Simulation summary

MoNb in Pm-3m by SevenNet-l3i5 (machine-learned potential) (remark: without LO-TO splitting) -> highest Γ-point phonon frequency 170 cm⁻¹
AuLi2P in P63/mmc, under biaxial strain of +2.4% in the (0001) plane by r2SCAN (remark: without LO-TO splitting) -> highest Γ-point phonon frequency 436 cm⁻¹
Ga2AlAs3 in Imm2, +1.5% biaxial strain in the (001) plane by GFN1-xTB (tight binding) (remark: without LO-TO splitting) -> highest Γ-point phonon frequency 314 cm⁻¹
SnCe3 in Pm-3m by PBE (remark: without LO-TO splitting) -> highest Γ-point phonon frequency 126 cm⁻¹
rock-salt TaC in Fm-3m by PBEsol (remark: without LO-TO splitting) -> highest Γ-point phonon frequency 563 cm⁻¹
Ga2TeSe in P-6m2, at 3 GPa by PBE+D3(BJ) (remark: without LO-TO splitting) -> highest Γ-point phonon frequency 307 cm⁻¹
rutile hafnia by CHGNet 0.3.0 (machine-learned potential) (remark: without LO-TO splitting) -> highest Γ-point phonon frequency 759 cm⁻¹ [measured: HfO2 (P21/c): highest zone-centre phonon 773 cm⁻¹ (Raman scattering)]
Ti6TaHfSi8 in Pmm2 by SevenNet-l3i5 (machine-learned potential) (remark: without LO-TO splitting) -> highest Γ-point phonon frequency 354 cm⁻¹
InGaSb2 in P3m1 by PBEsol (remark: without LO-TO splitting) -> highest Γ-point phonon frequency 204 cm⁻¹
Ga5SbN4As2 in P3m1 by PET-MAD-S 1.6 (machine-learned potential) (remark: without LO-TO splitting) -> highest Γ-point phonon frequency 652 cm⁻¹
lanthanum lutetium oxide (LaLuO3) in P3m1 by SevenNet-0 (machine-learned potential) (remark: without LO-TO splitting) -> highest Γ-point phonon frequency 516 cm⁻¹
GaAl2Sb3 in I-4m2, +0.5% uniaxial strain along [001] by MACE-MPA-0 (machine-learned potential) (remark: without LO-TO splitting) -> highest Γ-point phonon frequency 292 cm⁻¹
Ga4PAs3 in P-43m, on the lattice of In4PAs3 by PBEsol (remark: without LO-TO splitting) -> highest Γ-point phonon frequency 241 cm⁻¹
AlScB2N4 in Pm by PET-OMat-S (machine-learned potential) (remark: without LO-TO splitting) -> highest Γ-point phonon frequency 1180 cm⁻¹
rock-salt lithium hydride, uniaxial strain ∥ [110]: -1.5% by LDA (remark: without LO-TO splitting) -> highest Γ-point phonon frequency 693 cm⁻¹ [measured: unstrained LiH (Fm-3m): highest zone-centre phonon 592 cm⁻¹ (zone-centre TO phonon)]
Ga5P3As2 in R3m by PBE (remark: without LO-TO splitting) -> highest Γ-point phonon frequency 362 cm⁻¹
Al7P2As5 in R3m by PET-OMAD-S (machine-learned potential) (remark: without LO-TO splitting) -> highest Γ-point phonon frequency 441 cm⁻¹
BaSrHfPbO6 in Pmm2 by MACE-MPA-0 (machine-learned potential) (remark: without LO-TO splitting) -> highest Γ-point phonon frequency 702 cm⁻¹
trigonal selenium, under biaxial strain of +3% in the (0001) plane by rVV10 (remark: without LO-TO splitting) -> highest Γ-point phonon frequency 199 cm⁻¹ [measured: unstrained Se (trigonal, P3121): highest zone-centre phonon 233 cm⁻¹ (vibrational spectroscopy)]
NiCu2Co in Cmmm by EAM (force field) (remark: without LO-TO splitting) -> highest Γ-point phonon frequency 306 cm⁻¹
Sn2PbSrO6 in P4/mmm by SevenNet-0 (machine-learned potential) (remark: without LO-TO splitting) -> highest Γ-point phonon frequency 696 cm⁻¹
gallium nitride (GaN) by PET-OMAD-S (machine-learned potential) (remark: without LO-TO splitting) -> highest Γ-point phonon frequency 674 cm⁻¹ [measured: highest zone-centre phonon 692 cm⁻¹ (300 K, inelastic x-ray scattering)]
GaP in R-3m by MACE-MPA-0 (machine-learned potential) (remark: without LO-TO splitting) -> highest Γ-point phonon frequency 409 cm⁻¹ [measured: GaP (F-43m): highest zone-centre phonon 366 cm⁻¹ (300 K, infrared reflectivity)]
yttrium trialuminide (YAl3) in Fm-3m by SevenNet-0 (machine-learned potential) (remark: without LO-TO splitting) -> highest Γ-point phonon frequency 267 cm⁻¹